Calculated properties

MgGeO2 (space group P6_3mc, No. 186)
functional: DFT (LDA)
electron effective mass: 0.56 electron masses

SnCdHg3S5 (space group R3m)
functional: DFT (r2SCAN)
electron effective mass: 0.13 electron masses

Pb2Zn3S3Se2 (space group R3m)
functional: DFT (PBEsol)
electron effective mass: 0.70 electron masses

cesium silver gold oxide Cs6AgAuO2 (space group P-6m2, No. 187)
functional: WC
electron effective mass: 0.57 electron masses

Ba2TiOS3 (space group Immm, No. 71)
functional: hybrid DFT (HSE06)
electron effective mass: 0.89 electron masses

Ba3Sc3Ge2SbO14 (space group P321)
functional: r2SCAN-L
electron effective mass: 0.69 electron masses

sodium barium tantalum oxide NaBa2TaO5 (space group Immm, No. 71)
functional: HLE16
remark: doubtful
electron effective mass: 1.24 electron masses

GeSn2Se6 (space group C2/m)
functional: DFT (r2SCAN)
remark: doubtful
electron effective mass: 0.36 electron masses

Cs4OBrI (space group I4mm, No. 107)
functional: DFT (LDA)
electron effective mass: 0.33 electron masses

magnesium antimonate (space group C2/m, No. 12)
functional: DFT (LDA)
electron effective mass: 0.24 electron masses

CsCaSbCl6 (space group P312, No. 149)
functional: DFT (r2SCAN)
electron effective mass: 1.37 electron masses

Cs2TaSI5 (space group I4mm, No. 107)
functional: r2SCAN+rVV10+SOC
remark: doubtful
electron effective mass: 0.88 electron masses

CdGa2S4 (space group P-42m)
functional: hybrid DFT (HSE06)
electron effective mass: 0.22 electron masses
experiment: CdGa2S4 (I-4): electron mass 0.21 m_e (single crystal, along c, 10 K, analysis of measured exciton spectra)

GaSbNAs (space group Pmn2_1, No. 31)
functional: DFT (r2SCAN)
electron effective mass: 0.30 electron masses

Na2ZnPbSeS3 (space group Cm, No. 8)
functional: MS-B86bl
electron effective mass: 0.25 electron masses

GeSn2S6 (space group R-3)
functional: HSE06+D3(BJ)
electron effective mass: 0.38 electron masses

BiSeO (space group I4/mmm, No. 139)
functional: hybrid DFT (HSE06)
electron effective mass: 0.28 electron masses

NaMg3ZnPAs2 (space group Pmm2, No. 25)
functional: LAK
electron effective mass: 0.40 electron masses

strontium yttrium silver fluoride Sr2YAgF8 (space group I4/mmm, No. 139)
functional: DFT (PBEsol)
electron effective mass: 0.60 electron masses

SnPb3Se2Te2 (space group R3m, No. 160)
functional: hybrid DFT (HSE06)
electron effective mass: 0.13 electron masses

Be5Se2Te3 (space group I-4m2, No. 119)
functional: MGGAC
electron effective mass: 0.42 electron masses

rubidium yttrium scandium sulfide Rb2YScS4 (space group P-3m1, No. 164)
functional: SCAN+rVV10
electron effective mass: 0.74 electron masses

magnesium zinc beryllium selenide MgZnBe2Se4 (space group I-4, No. 82)
functional: DFT (r2SCAN)
electron effective mass: 0.40 electron masses

Zn2Si2PSb3 (space group C2)
functional: DFT (r2SCAN)
remark: doubtful
electron effective mass: 0.19 electron masses